silver beryllium gallium telluride AgBeGaTe3 in No. 9 by HSE06 -> calculated energy band gap 1.35 eV
CaCs4H4S in No. 87 by r2SCAN+rVV10 -> cell volume per atom 28.0 A^3/atom
Ni3Si in P63/mmc, (30-31) surface, no spin by r2SCAN -> surface formation energy 2.23 J/m²
AgNO3 in No. 212 by r2SCAN+rVV10 -> magnetic moment 0.00 Bohr magnetons per atom
Hf2GaNTe2 in No. 164 by r2SCAN -> theoretical density 8.92 g/cm^3, decomposition energy (negative if stable) 361 meV atom⁻¹, atomization energy per atom 4.94 eV atom⁻¹, total density of states (TDOS) at E_F 0.40 per eV per atom
hafnium titanium tin oxide Hf2TiSnO8 in No. 3 by r2SCAN -> formation energy from the elements -3.17 eV atom⁻¹
CdZnNH2F3 in No. 31 by HSE06 -> formation energy from the elements -1.49 eV atom⁻¹
Dy15SbO24 in No. 146 by HSE06 (remark: 4f levels left out) -> calculated energy band gap 3.94 eV
dolomite (CaMgC2O6) by PBEsol, at the ground state's structure -> Ce(III) 5d level depth below E_C (est.) 1.31 eV
cesium potassium barium oxide CsK3Ba8O10 in No. 164, (0001) surface plane by r2SCAN+rVV10 -> VBM depth below vacuum (semi-local functional) 1.22 eV, electron affinity χ from a semilocal functional -0.05 eV
scandium zirconium tantalum carbide Sc4Zr3Ta4C8 in No. 12 by r2SCAN -> formation energy from the elements -0.72 eV atom⁻¹
α-NaOH by r2SCAN+rVV10 -> cell volume per atom 10.2 A^3/atom [expt.: NaOH (P21/m): volume 10.98 Å³/atom (diffraction)]
magnesium zinc beryllium telluride MgZnBe2Te4 in No. 20 by r2SCAN+rVV10 -> theoretical density 4.67 g/cm^3, decomposition energy (negative if stable) 90 meV atom⁻¹, atomization energy per atom 3.19 eV atom⁻¹
KBaYH6 in F-43m by r2SCAN -> theoretical density 2.72 g/cm^3, decomposition energy (negative if stable) 272 meV atom⁻¹, atomization energy per atom 2.66 eV atom⁻¹
YLuErHoO6 in No. 73 by r2SCAN -> formation energy from the elements -3.91 eV atom⁻¹
Cs9SbTe3 in No. 221 by G0W0@r2SCAN (with r2SCAN's spin-orbit coupling added) -> calculated smallest direct gap from G0W0 with spin-orbit coupling 1.69 eV, calculated energy of the minimum direct gap above E_g in G₀W₀ with SO coupling 0.00 eV
potassium scandium zirconium selenide K3Sc7Zr3Se15 in No. 8 by PBEsol -> magnetic moment 0.00 Bohr magnetons per atom
Ta2WMo2O14 in Pmn21 by r2SCAN+rVV10 -> magnetic moment 0.00 Bohr magnetons per atom
ZrNb2S6 in P63/mcm by r2SCAN+rVV10 (remark: the magnetic order is undecided) -> highest magnetic moment on any atom 0.44 μ_B, net magnetization 0.13 T, Fermi-level spin polarization magnitude 98 %, energy of the lowest non-ferromagnetic order relative to the ferromagnetic state 0.0 meV per magnetic atom
Hg2Ag2SiSe3S2 in No. 5 by G0W0 with spin-orbit coupling -> calculated energy band gap 1.21 eV
nickel hafnium fluoride NiHfF7 in No. 19 by r2SCAN+rVV10 -> theoretical density 5.73 g/cm^3, decomposition energy (negative if stable) 62 meV atom⁻¹, atomization energy per atom 5.09 eV atom⁻¹
Cs2Li2SeS in Pmma by DD-RSH-CAM -> calculated band gap energy E_g from DD-RSH-CAM 4.40 eV
Cs2KLuH6 in Fm-3m by r2SCAN -> decomposition energy (negative if stable) 25 meV atom⁻¹
CoAl5 in I4/mcm by r2SCAN -> current spin polarisation (positive for majority spin) 0.00 %, minimum plasma frequency over all directions 2.14 eV, maximum plasma frequency over all directions 2.86 eV, ρλ figure of merit 30.1 10⁻¹⁶ Ω m², resistivity times electron mean free path along the axis where the product is smallest 25.8 10⁻¹⁶ Ω m², ρλ along the worst axis 45.2 10⁻¹⁶ Ω m²
Ti2SiB2 in P63/mmc by r2SCAN -> theoretical density 4.28 g/cm^3, atomization energy per atom 6.18 eV atom⁻¹, total density of states (TDOS) at E_F 0.231 per eV per atom
Ru3Al2Si3 in P-4n2 by r2SCAN+rVV10 -> cell volume per atom 13.7 A^3/atom
CsZr4N5 in Cmmm by r2SCAN+rVV10 -> theoretical density 6.15 g/cm^3, decomposition energy (negative if stable) 179 meV atom⁻¹, atomization energy per atom 6.41 eV atom⁻¹, total density of states (TDOS) at E_F 0.16 per eV per atom
SnGe2Si in No. 7, neutral tin monovacancy, μ_Sn at the Sn-rich limit by r2SCAN -> formation enthalpy 3.17 eV
Ni6RuZn in Fm-3m by r2SCAN -> theoretical density 9.52 g/cm^3, atomization energy per atom 4.48 eV atom⁻¹, total density of states (TDOS) at E_F 0.775 per eV per atom
intermetallic Hf5Au2Zn in No. 129 by r2SCAN (remark: the magnetic order is undecided) -> magnetic moment 0.07 Bohr magnetons per atom
aluminum nitride AlN in No. 223 by r2SCAN -> bulk modulus B 170 GPa [expt.: AlN (hexagonal, P63mc): bulk modulus 207.9 GPa]
thallium tantalum oxide Tl2Ta4O11 in No. 15, nitrogen incorporated on the oxygen sublattice by r2SCAN, against HSE06's band edges -> dopant acceptor ionization energy E_A − E_V 0.77 eV, deepest defect energy level (above the VBM or below the CBM, whichever is closer) 0.77 eV